With r²SCAN, we obtain for LaAgAl3 [I4mm] an energy of formation of -0.5 eV per atom.
With revTPSS, we obtain for SnPb4SeTe4 [R3m] a theoretical smallest direct gap of 0.479 eV.
With RPBE, we obtain for HfGeSi2O8 [Immm] (in the HfSnSi2O8 lattice) a hole mass (harmonic mean over directions) of 1.721 m_e.
With PBEsol, we obtain for RuCoNiSi6 [P3m1] (+2% uniaxial strain along [1-100]) a lattice constant a of 3.869 Å, a lattice constant c of 9.491 Å, a density of 5.310 g/cm³, a mean distance to the nearest neighbour of 2.316 Å, a shortest distance from Co to its first shell of neighbours of 2.257 Å and a longest distance from Co to its first shell of neighbours of 2.367 Å.
With PBEsol, we obtain for Ni3Ag3Sn2 [P4mm] (under 4 GPa pressure) a volume of 15 Å³ per atom.
With MACE-MPA-0 (machine-learned potential), we obtain for SnSiO4 [P2] a bulk modulus of 35 GPa.
With r2SCAN+D3(BJ), we obtain for WSnS4 [P-6m2] an energy of formation of -0.5 eV per atom.
Calculations on InAl3N4 [P3m1] with GW (G0W0@PBEsol) yield a theoretical smallest direct gap of 2.414 eV.
With revPBE, we obtain for Ti3GeO8 [Cm] (-1.5% isotropic strain within the (100) plane) (remark: doubtful) a mean electron mass of 0.90 electron masses.
With LDA, we obtain for GaAlN2 [P3m1] (+1.5% isotropic strain within the (11-20) plane) a mean electron mass of 0.24 electron masses.
With GW (G0W0@PBE), we obtain for BaSrZr2O6 [Pmm2] a theoretical smallest direct gap of 5.011 eV.
Calculations on ZnSiN2 [P3m1] with PBEsol yield a hole mass (harmonic mean over directions) of 0.616 m_e, a shear modulus (Hill average) of 94.31 GPa, a Young's modulus (Hill average) of 241.6 GPa, an elastic constant C11 of 319.4 GPa and an elastic constant C12 of 125.4 GPa.
With r²SCAN, we obtain for Al4P3As [Amm2] a volume of 21 Å³ per atom.
With PET-OMat-S (machine-learned potential), we obtain for ZrMn4Al8 [I4/mmm] (under 6 GPa pressure) a volume of 14 Å³ per atom.
Calculations on La3InO [Pm-3m] (in the Pr3InO lattice) with PBEsol yield a density of states within about 0.2 eV of the Fermi level of 0.574 states/eV per atom, a shear modulus (Hill average) of 52.35 GPa, a Young's modulus (Hill average) of 135.8 GPa, an elastic constant C11 of 205.0 GPa, an elastic constant C12 of 65.18 GPa and an elastic constant C44 of 43.09 GPa.
With PBE, we obtain for Ta2ZrCN2 [Pm] (in the Ta2NbCN2 lattice) a mean distance to the nearest neighbour of 2.094 Å and a mean distance from the Zr site to its 6 nearest neighbours of 2.236 Å.
With r2SCAN+rVV10, we obtain for Hf2TiC2N [P3m1] a density of states within about 0.2 eV of the Fermi level of 0.195 states/eV per atom.
Calculations on BaSrPbSnO6 [P3m1] with MACE-MPA-0 (machine-learned potential) yield a volume of 19 Å³ per atom.
Calculations on HfTiSe2Te2 [P3m1] (-1% biaxial strain in the (0001) plane) with PBE+D3(BJ) yield a density of states within about 0.2 eV of the Fermi level of 0.358 states/eV per atom, an energy relative to the unstrained cell of 1.973 meV/atom and a mean in-plane stress, positive in tension of -1.123 GPa.
With MACE-MPA-0+D3(BJ) (machine-learned potential), we obtain for CdHg2ZnTe4 [Pmm2] (-1.2% uniaxial strain along [001]) an energy relative to the unstrained cell of 0.307 meV/atom and a uniaxial stress, positive in tension of -0.240 GPa.
With PBE, we obtain for Al4PAs3 [Amm2] a density of 3.305 g/cm³, a mean distance to the nearest neighbour of 2.436 Å, a lattice constant a of 4.015 Å, a lattice constant b of 8.026 Å, a lattice constant c of 11.34 Å and a mean distance from the Al site to its 4 nearest neighbours of 2.457 Å.
As measured, unstrained CaZrO3 (perovskite, Pnma) has a static permittivity of 28 (ceramic). With PBE, we obtain for CaZrO3 [P3m1] (+2% isotropic strain within the (0001) plane) a static permittivity of 25.
As measured, MgZn2O3 (alloy, P63mc) has a band gap of 3.99 eV (film, optical transmission). Calculations on MgZn2O3 [Imm2] (-1% axial strain in the [010] direction) with vdW-DF yield a theoretical band gap of 1.8 eV.
Calculations on HfZrN2 [P4/mmm] (+0.8% isotropic strain within the (001) plane) with PET-MAD-S 1.6 (machine-learned potential) yield a volume of 12 Å³ per atom.
With PET-OMAD-S (machine-learned potential), we obtain for Ca2NCl [R-3m] (-1% axial strain in the [0001] direction) an energy relative to the unstrained cell of 0.565 meV/atom and a uniaxial stress, positive in tension of -0.956 GPa.
With PBE, we obtain for EuZnAlP2 [Cm] (remark: doubtful) a density of states within about 0.4 eV of the Fermi level of 0.504 states/eV per atom and a spin polarisation near the Fermi level of 48.73 %.
With AM05, we obtain for Co2ZrTi2 [I4/mmm] a density of states at the Fermi level of 1.414 states/eV per atom.
Calculations on Nb2CrB2 [P4/mbm] with PBE yield an energy of formation of -0.6 eV per atom.
With r²SCAN, we obtain for Mo [I4/mmm] a density of states within about 0.4 eV of the Fermi level of 0.817 states/eV per atom and a highest zone-centre vibration of the computed cell of 279.6 cm⁻¹.
Calculations on MgZn5Se3Te3 [P3m1] with vdW-DF-cx yield a volume of 27 Å³ per atom.
With r2SCAN+rVV10, we obtain for ZrPdS4 [P2/m] (+2.4% isotropic strain within the (100) plane) (remark: without LO-TO splitting) a top optical phonon of 328 cm⁻¹.
Calculations on AlGaNAs [Cm] with PBEsol yield a volume of 16 Å³ per atom.